Crystal, Space group, System, Functional, Result, measured
tetragonal Ca1 P2 Si1, I-42d, -, r²SCAN+rVV10, total magnetic moment per atom 0.00 μB per atom, -
hexagonal ordered K0.2Na0.8Cl, P63/mmc, -, r²SCAN+rVV10, enthalpy of formation -2.16 eV per atom, -
monoclinic Ag1 Hg1 P1 S4, Pc, -, HSE06 hybrid DFT, calculated lowest direct bandgap 2.60 eV, band gap 2.63 eV (optical band gap)
tetragonal B1 Ga1 Mo1, I41/amd, -, r2SCAN meta-GGA, enthalpy of formation -0.31 eV per atom, -
Li2ZnSiTe4, I-42m, wavelength: 10600, "crystal optics for second-harmonic generation (r²SCAN's bands, shifted to HSE06's gap)", birefringence at a wavelength of 10600 nm 0.151; shortest phase-matched second-harmonic wavelength 731 nm, -
tetragonal H4 Pt1 Sr2, I4/mmm, -, r2SCAN meta-GGA, crystallographic density D_x 6.07 g cm⁻³; decomposition energy ΔE_d (compound minus competing phases) 3 meV atom⁻¹, -
Na6Pd2As, P-62m, -, r2SCAN meta-GGA, solar absorptance of a flat surface 45 %; −Re(ε)/Im(ε) at a wavelength of 633 nm 0.13; reflectance at 633 nm 61 %; daylight transmittance at a film thickness of 10 nm 41 %; difference in %R between polarizations (λ = 633 nm) 25 points; intermediate-to-maximum principal plasma frequency ratio 0.37, -
K3BaMgAu, P4/nmm, -, r2SCAN meta-GGA, enthalpy of formation -0.29 eV per atom, -